{"compound": "rhombohedral NaAg2YCl6", "space_group": "R3, #146", "method": "r2SCAN", "B0 [GPa]": 33}
{"compound": "orthorhombic Pb3STe2", "space_group": "Immm, #71", "system": "(010) in-plane biaxial strain of +1.5%", "method": "PBEsol", "V/N [Å³/atom]": 32}
{"compound": "monoclinic Mg3S2Se", "space_group": "Cc, #9", "method": "HSE06", "theoretical band-gap energy [eV]": 4.1}
{"compound": "orthorhombic La3CeCu2O8", "space_group": "Amm2, #38", "method": "SevenNet-0 (machine-learned potential)", "V/N [Å³/atom]": 14}
{"compound": "monoclinic MgVI4", "space_group": "C2/m, #12", "system": "parallel (FM) spin order", "method": "rev-vdW-DF2", "theoretical band-gap energy [eV]": 1.1}
{"compound": "cubic Cs2CaPbBr6", "space_group": "Fm-3m, #225", "method": "PBEsol", "electron band mass [m₀]": 0.42}
{"compound": "Ge4SeSTe2", "space_group": "I-4", "method": "SevenNet-l3i5 (machine-learned potential)", "formation energy from the elements [eV/atom]": 0.0}
{"compound": "PdNi3", "space_group": "C2/m", "system": "spins ferromagnetic", "method": "PBEsol", "magnetization M [μB per atom]": 0.6, "observed": "Ni0.75Pd0.25 (alloy, Fm-3m): saturation moment per atom 0.59 μB"}
{"compound": "tetragonal Au4TeSe5", "space_group": "I4/m, #87", "method": "r2SCAN", "DOS within ~0.2 eV of EF [states/eV per atom]": 0.407}
{"compound": "trigonal NbTa3Co7Cu", "space_group": "P3m1, #156", "method": "r2SCAN", "magnetization M [μB per atom]": 0.8}
{"compound": "SrFeCr2O8", "space_group": "P-3m1", "system": "-1% uniaxial strain along [11-20]", "method": "HSE12s", "theoretical band-gap energy [eV]": 0.0}
{"compound": "monoclinic CoPd5C2", "space_group": "C2, #5", "method": "r2SCAN", "theoretical band-gap energy [eV]": 0.0}
{"compound": "hexagonal SrZnOTe", "space_group": "P63mc, #186", "method": "HSE06", "remark": "doubtful: it includes the strain energy of another functional's geometry", "formation energy from the elements [eV/atom]": -1.7}
{"compound": "hexagonal HfScZn4", "space_group": "P63mc, #186", "method": "r2SCAN", "formation energy from the elements [eV/atom]": -0.3}
{"compound": "tetragonal Sb2Al2NAs3", "space_group": "P-4m2, #115", "method": "LDA", "theoretical band-gap energy [eV]": 0.0}
{"compound": "Sr2Sc2Se5", "space_group": "Ima2", "method": "PET-OMAD-S (machine-learned potential)", "formation energy from the elements [eV/atom]": -1.8}
{"compound": "monoclinic Pd4Ag5", "space_group": "C2/m, #12", "system": "(001) in-plane biaxial strain of +1.5%", "method": "r2SCAN", "V/N [Å³/atom]": 16}
{"compound": "In2Ge2O7", "space_group": "C2/m", "system": "at 9 GPa", "method": "LDA", "theoretical Eg^dir [eV]": 2.294, "observed": "In2Ge2O7 (C2/m) at ambient pressure: band gap 4.43 eV"}
{"compound": "monoclinic La3Ni4Ga2", "space_group": "C2/m, #12", "system": "(100) in-plane biaxial strain of -0.8%", "method": "MACE-MPA-0 (machine-learned potential)", "V/N [Å³/atom]": 20, "observed": "unstrained La3Ni4Ga2 (C2/m): volume 19.89 Å³/atom (diffraction)"}
{"compound": "tetragonal Pt3AgIn2", "space_group": "P4/mmm, #123", "method": "PBEsol", "lattice constant a [Å]": 2.990, "density [g/cm3]": 15.24, "average nearest-neighbor distance [Å]": 2.800}
{"compound": "monoclinic ZrSnS2Se2", "space_group": "Cm, #8", "method": "r2SCAN+D3(BJ)", "formation energy from the elements [eV/atom]": -1.1}
{"compound": "orthorhombic Sn2Cd3Se2Te3", "space_group": "Imm2, #44", "system": "using the Sn2Ge3Se2Te3 cell parameters", "method": "HSEsol", "theoretical band-gap energy [eV]": 0.0}
{"compound": "tetragonal Mg6SnAl", "space_group": "P4/mmm, #123", "method": "LDA", "DOS within ~0.2 eV of EF [states/eV per atom]": 0.422}
{"compound": "hexagonal NaBeAs", "space_group": "P63/mmc, #194", "method": "r2SCAN", "theoretical Eg^dir [eV]": 1.976}
{"compound": "monoclinic W6Si3C2N", "space_group": "P2, #3", "system": "(001) in-plane biaxial strain of +1%", "method": "HSE06", "V/N [Å³/atom]": 13}
{"compound": "cubic MgPtNiIn", "space_group": "F-43m, #216", "system": "ε_[111] = +2%, uniaxial", "method": "r2SCAN", "DOS within ~0.2 eV of EF [states/eV per atom]": 0.505, "average band velocity magnitude at EF [10⁵ m/s]": 6.763, "E(ε) − E(0) [meV per atom]": 3.138, "uniaxial stress (tension positive) [GPa]": 3.265}
{"compound": "tetragonal SrMnZnP", "space_group": "P4/nmm, #129", "method": "r2SCAN", "DOS within ~0.2 eV of EF [states/eV per atom]": 0.523, "spin polarization near EF [%]": -19.06, "maximum site-projected spin moment [Bohr magnetons]": 1.822}
{"compound": "SnHg2Zn2Se5", "space_group": "R3m", "method": "r2SCAN", "density [g/cm3]": 6.223, "average nearest-neighbor distance [Å]": 2.588, "lattice constant a [Å]": 4.174, "c [Å]": 55.47, "mean distance between the tin site and the 4 closest atoms [Å]": 2.908}
{"compound": "Ca2SnTe3", "space_group": "P-3m1", "method": "PBEsol", "ΘD (elastic) [K]": 230.6}
{"compound": "ZnSnO2", "space_group": "Pmmn", "method": "SevenNet-0 (machine-learned potential)", "formation energy from the elements [eV/atom]": -1.1}
{"compound": "Cu3AsS3Se", "space_group": "Amm2", "method": "HSE06", "remark": "doubtful: it includes the strain energy of another functional's geometry", "formation energy from the elements [eV/atom]": -0.3}
{"compound": "TiMoCo6", "space_group": "P-6m2", "system": "-2% biaxial strain in the (0001) plane", "method": "EAM (force field)", "E(ε) − E(0) [meV per atom]": 10.05, "mean in-plane stress σ∥ (positive = tensile) [GPa]": -6.829}